First-principles data

At the r²SCAN level, TaTiHfB6 (P6mm, No. 183) shows a mass per unit volume of 9.52 g/cm^3, an energy relative to competing phases of 12 meV per atom, a crystal binding energy relative to isolated atoms of 7.20 eV per atom and a DOS at EF of 0.21 per eV per atom.
According to r²SCAN, BeLiH3 (C2/c, No. 15) has a computed bandgap energy of 4.93 eV.
At the GGA-PBE level, Y2RbH6 (I4/mmm, No. 139) shows a net magnetic moment μ of 0.00 μ_B/atom.
At the r2SCAN+U level, nickel trifluoride (Imma, No. 74) shows a largest site-resolved magnetic moment of 1.35 μB, a spontaneous magnetization of 0.19 T, an absolute spin polarisation at the Fermi level of 100 % and an E(lowest non-FM order) − E(FM) of 23 meV per magnetic atom.
According to r2SCAN+U, Sr3Co2FeO8 (Pmc21) has a mean atomic volume of 12.8 Å³ per atom.
At the HSE level, NiMnS2 (P-3m1) shows a mean atomic volume of 16.0 Å³ per atom.
At the GGA-PBEsol level, BaCuBi (P63/mmc) (compare: mixture) shows a PBEsol band gap of 0.00 eV.
At the r²SCAN level, Na3Fe2O4 (C2/c) shows a mass per unit volume of 3.60 g/cm^3 and a crystal binding energy relative to isolated atoms of 4.28 eV per atom.
At the r2SCAN+U+rVV10 fit to orders, Monte Carlo level, cubic thallium manganese chloride (transition: Néel) shows a T_N (fit to magnetic configurations) of 120 K. When TlMnCl3 (phase not stated) is measured, the Néel temperature is 115 K (EPR).
At the HSE level, lead metagermanate (Pm-3m, No. 221) shows a mean atomic volume of 11.3 Å³ per atom. As measured, PbGeO3 (R-3) has a volume of 17.08 Å³/atom (293 K, diffraction).
According to r²SCAN, SrMo2O7 (C2/c) has an incompressibility of 36 GPa.
At the r²SCAN level, HfAuTl (F-43m) shows a computed min. direct gap of 1.08 eV.
At the HSEsol level, Sn2AgSbSe4 (C2/m, No. 12) shows a net magnetic moment μ of 0.00 μ_B/atom.
At the r²SCAN level, PtTiSi (Pnma, No. 62) shows a net magnetic moment μ of 0.00 μ_B/atom.
According to r²SCAN, AlPt4Si (P4/mmm, No. 123) has an electrical resistivity at 300 K of 2.5 uOhm cm.
According to HSE, V2OF3 (Amm2, No. 38) has a Heyd–Scuseria–Ernzerhof (HSE06) energy gap Eg of 1.21 eV.